First-principles data

Hf2N (space group R-3m) by PBEsol => lattice parameter along the a axis 3.194 Å, c 15.39 Å, density 13.59 g cm⁻³, mean nearest-neighbour distance 2.216 Å
BaPtAu4 (space group Cmmm), at 2 GPa by optB88-vdW => average DOS within approximately ±0.2 eV of the Fermi level 0.296 states/eV per atom
CsMg2Cd2P3 (space group R-3m) by r2SCAN => formation energy -0.57 eV/atom
CaAu4ZnIn (space group I-4m2) by PBEsol => bulk modulus K 106 GPa
Zr4V2CN5 (space group P3m1) by HSE06 (remark: doubtful: it includes the strain energy of another functional's geometry) => formation energy -1.23 eV/atom
NbTi5C6 (space group P-3m1), +3% uniaxial strain along [0001] by PET-MAD-S 1.6 (machine-learned potential) => strain energy per atom 11.30 meV per atom, uniaxial stress (tension positive) 11.87 GPa
KInMoWO8 (space group P3m1) by r2SCAN (remark: doubtful) => hole effective mass (harmonic mean over directions) 2.831 m0
rhombohedral BiAlO3 (space group R3c) by WC (remark: doubtful: it includes the strain energy of another functional's geometry) => formation energy -2.15 eV/atom
L12 TiPd3 (space group Pm-3m), +1.5% biaxial strain in the (111) plane by HISS (remark: without LO-TO splitting) => highest optical phonon frequency at Γ 222 cm-1
In4GaAs5 (space group Imm2) by HSE06 => electron effective mass 0.03 m0
TaNi2 (space group Fd-3m) by EAM (force field) => volume per atom 12.6 Å³/atom; vs observed: TaNi2 (I4/mmm): volume = 13.23 Å³/atom (diffraction)
Ba3In2O6 (space group I4/mmm), +1% biaxial strain in the (110) plane by r2SCAN => lattice parameter along the a axis 4.211 Å, c 21.87 Å, density 6.316 g cm⁻³, mean nearest-neighbour distance 2.265 Å, shortest In–neighbor distance in the first coordination shell 2.087 Å, longest In bond length in the first coordination shell 2.144 Å; vs observed: unstrained Ba3In2O6 (I4/mmm): a = 4.192, c = 21.689 Å (diffraction)
AlYGaSn (space group Pmmm) by vdW-DF3-opt2 (remark: doubtful) => average DOS within approximately ±0.2 eV of the Fermi level 0.323 states/eV per atom
CoNi3Cu2Sn2 (space group Fmmm), at 6 GPa by HSE06 => lowest zone-centre optic mode frequency (negative when imaginary) 72.19 cm-1
Cu7Si (space group Fm-3m), +1% uniaxial strain along [110] by GFN1-xTB (tight binding) (remark: without LO-TO splitting) => highest optical phonon frequency at Γ 166 cm-1
In3AlP4 (space group R3m), on the lattice of In3AlAs4 by HSE06 => calculated minimum direct band gap 1.171 eV; vs observed: In3AlP4 (alloy, P63mc): band gap = 2.05 eV (nanostructure, 300 K, cathodoluminescence)
ReIr5 (space group Cmmm), -1.5% biaxial strain in the (001) plane by LDA => volume per atom 13.7 Å³/atom
Ga2Te3 (space group I41md), +1.5% biaxial strain in the (001) plane by PBEsol => lowest zone-centre optic mode frequency (negative when imaginary) 25.53 cm-1
hexagonal Ni3In by PET-OMat-S (machine-learned potential) => lowest zone-centre optic mode frequency (negative when imaginary) 79.31 cm-1
RbNa2CuO2 (space group I4/mmm) by WC => electron effective mass 0.66 m0
Ga3PAs2 (space group Pmm2) by PBEsol (remark: without LO-TO splitting) => highest optical phonon frequency at Γ 359 cm-1
HfSe2 (space group R-3m), at 1 GPa by HSE06+D3 (remark: doubtful: two programs disagree under rev-vdW-DF2) => calculated bandgap energy 0.91 eV; vs observed: HfSe2 (CdI2 type, P-3m1) at ambient pressure: band gap = 1.13 eV (indirect, optical absorption)
K2PbCl6 (space group P-3m1) by HISS+SOC (remark: without LO-TO splitting) => highest optical phonon frequency at Γ 301 cm-1
CaMgAgY (space group F-43m), +3.6% uniaxial strain along [110] by PBEsol => volume per atom 25.7 Å³/atom